Calculated properties

GGA-PBEsol predicts that PdTi [P4/mmm] (on the lattice of PdCd) has a C44 of 54.31 GPa and a spin polarization near the Fermi level of 3.27 %.
GGA-PBEsol gives Zn2MgO3 [No. 156] a mean atomic volume of 11.8 Å^3/atom.
r²SCAN predicts that HfZrN2 [No. 187] has a mean atomic volume of 11.8 Å^3/atom.
GW (G0W0 from PBEsol) gives zincblende zinc sulfide (uniaxial strain ∥ [111]: -0.8%) a calculated direct band gap of 3.350 eV. In experiments on unstrained ZnS (zincblende, F-43m), the band gap is 3.66 eV (300 K).
r²SCAN gives rocksalt lanthanum monoselenide ((001) in-plane biaxial strain of +0.5%) a DOS near E_F (about ±0.2 eV) of 0.572 states/eV per atom, a mean Fermi velocity ⟨v_F⟩ of 7.179 10⁵ m/s, a direction-averaged Drude plasma frequency of 5.628 eV, a Drude plasma frequency for light polarized in the basal plane of 5.596 eV, an ω_p ∥ c of 5.691 eV and a ρ_0λ averaged over transport directions of 11.86 10⁻¹⁶ Ω m².
PET-MAD-S 1.6 (machine-learned potential) predicts that ZnSr2N2 [No. 139] (+2.25% (001) biaxial strain, out-of-plane dimension fixed) has a strain energy of 8.679 meV/atom and a mean biaxial stress (tension positive) of 3.062 GPa.
DFT-LDA gives YAl2 [Fd-3m] a DOS near E_F (about ±0.2 eV) of 0.643 states/eV per atom.
GGA-PBEsol gives CsCl-type rhodium aluminide a formation enthalpy of -1.09 eV per atom. Measurements on it find a formation enthalpy of -212.7 kJ/mol (powder, direct synthesis calorimetry).